HSE06 run on demicheleite-(I) (BiSI), Se substitutional on S, 1 out of 8 finished: theoretical maximum bandgap in the neighbourhood of the Fermi energy = 2.302 eV, theoretical energy gap between occupied and unoccupied states = 2.302 eV [experimental value: undoped BiSI (Pnma): optical gap = 1.64 eV (optical absorption)]
PBEsol run on MgTiGeO₅ (space group Amm2), Au substitutional on Mg (site 2 of 2), 1 out of 6 finished: cell length a = 9.991 Å, lattice constant b = 3.650 Å, unit cell dimension c = 9.882 Å, average bond length at the dopant site (6 nearest neighbors) = 2.297 Å, volume change per atom = 1.905 %
PET-OMAD-S (machine-learned potential) run on HfWO₄ (space group P1̄) (remark: without LO-TO splitting) finished: highest phonon wavenumber at q = 0 (without LO–TO splitting) = 730 cm-1
PBEsol run on RuIr (space group P4/mmm), (110) surface, 7.6 Å film finished: surface energy γ = 3.5 J/m^2
LDA run on BP, neutral P-site vacancy in a sheet, periodic cell with 32 atoms finished: theoretical maximum bandgap in the neighbourhood of the Fermi energy = 0.735 eV, theoretical energy gap between occupied and unoccupied states = 0.000 eV
optB86b-vdW run on CoPtPdNi (space group Pmmm) finished: N(E) within ~0.4 eV of EF = 1.429 states/eV per atom, spin polarization ratio near the Fermi energy = -61.71 %, largest on-site spin moment = 1.937 μB
r²SCAN run on L12 Cu₃Au finished: N(E) within ~0.2 eV of EF = 0.302 states/eV per atom
LDA run on Mg₂Sc₂AlGaO₈ (space group Pm) finished: E_form = -3.3 eV per atom
PBEsol run on PdPt₂Ni₃Ge₂Si (space group Pm) finished: N(E) within ~0.4 eV of EF = 0.275 states/eV per atom, mixing enthalpy with respect to Pm Pt₃Ni₃Ge₂Si and Pm Pd₃Ni₃Ge₂Si = -10.74 meV per atom
PET-OMat-S (machine-learned potential) run on ScAlO3 (space group R32), Ge substituting for Al, 1 in 8 finished: substitutional energy = 4.4 eV
PBE run on Cd₂Hg₂S₃Se (112̄0) surface (space group P3m1), d_slab = 8.5 Å finished: EA = 4.6 eV
PBEsol run on Al₂PAs (112̄0) surface (space group R3m), d_slab = 9.9 Å finished: EA = 4.7 eV
PBE0@PBE run on Bi₄S₃Se₃ (space group C2/m), freestanding sheet, 2-layer finished: theoretical band-gap energy = 1.6 eV
PBEsol run on InGaSe₂ (110) surface (space group P4/mmm), d_slab = 11.3 Å finished: surface energy γ = 0.3 J/m^2
SevenNet-l3i5 (machine-learned potential) run on tetragonal YPO₄ finished: atomic volume = 12 Å³/atom [experimental value: volume = 11.94 Å³/atom (diffraction)]
PBE+D3(BJ) run on InGaSSe (space group P3m1), Pb substituting for Ga (next to 1 Ga and 3 S), 1 in 8 finished: cell length a = 3.867 Å, unit cell dimension c = 16.11 Å, average bond length at the dopant site (4 nearest neighbors) = 2.727 Å, volume change per atom = 2.750 %
PBE run on CsKTe3 (space group Cmc21), (110) surface, 20.8 Å film finished: valence band maximum below the vacuum level = 4.3 eV
r²SCAN+D3(BJ) run on Hf₂SSe₂Te (space group Pm), freestanding sheet, 1-layer-thick film finished: avg. NN distance rNN = 2.633 Å, thickness t measured between outermost atomic centres = 3.368 Å, cell length a = 3.780 Å, lattice constant b = 6.529 Å
optB88-vdW run on GaAl₄As₅ (010) surface (space group Cm), d_slab = 6.0 Å finished: theoretical smallest direct gap = 0.706 eV
PBE run on PdNiSi₂ (001) surface (space group P2₁), d_slab = 4.6 Å finished: N(E) within ~0.2 eV of EF = 0.388 states/eV per atom
PBEsol run on wurtzite AlP (112̄0) surface, d_slab = 3.9 Å finished: EA = 3.9 eV
PBEsol run on CoCu₄ (space group C2/m), Ni substitutional on Cu (next to 2 Co and 10 Cu), x_Ni = 4.17% finished: cell length a = 8.321 Å, lattice constant b = 2.470 Å, unit cell dimension c = 6.150 Å, average bond length at the dopant site (12 nearest neighbors) = 2.497 Å, volume change per atom = -0.342 %
PET-OMat-S (machine-learned potential) run on BiSbTe3, neutral Bi vacancy in a sheet, 20-atom cell, from the pure elements finished: formation energy E_f = 1.7 eV
r²SCAN run on Cd₅S₄Se (112̄0) surface (space group R3m), d_slab = 6.2 Å finished: valence band maximum below the vacuum level = 6.1 eV
PBE run on tetragonal WSi₂ (101) surface, d_slab = 14.9 Å finished: avg. NN distance rNN = 2.583 Å, slab thickness between the outermost nuclei = 13.75 Å, minimum interatomic distance = 2.544 Å
LDA run on NaLiTa2O6 (space group R3) finished: atomic volume = 12 Å³/atom
PBE run on Si₂N₂O (010) surface (space group Cmc2₁), d_slab = 11.1 Å finished: valence band maximum below the vacuum level = 6.6 eV
PBE+D3(BJ) run on WTeS (space group C2/m), freestanding sheet, 2-layer finished: avg. NN distance rNN = 2.506 Å, thickness t measured between outermost atomic centres = 10.54 Å, average interlayer spacing = 6.628 Å
MEAM (force field) run on Cu3Ni (space group Pm-3m), (111) surface, 6.1 Å film finished: surface energy γ = 1.2 J/m^2
MACE-MPA-0 (machine-learned potential) run on Sc3In2N5 (space group Immm) finished: frequency of the lowest Γ-point optical mode (negative values denote imaginary frequencies) = 98.97 cm-1
PET-OMat-S (machine-learned potential) run on BaBi2Cl8 (space group C2/m) finished: maximum zone-centre vibrational frequency of the computational cell = 236.5 cm-1
WC run on MoN (space group P6₃/mmc), Sb substitutional on Mo (site 2 of 2), x_Sb = 25% finished: N(E) within ~0.4 eV of EF = 0.287 states/eV per atom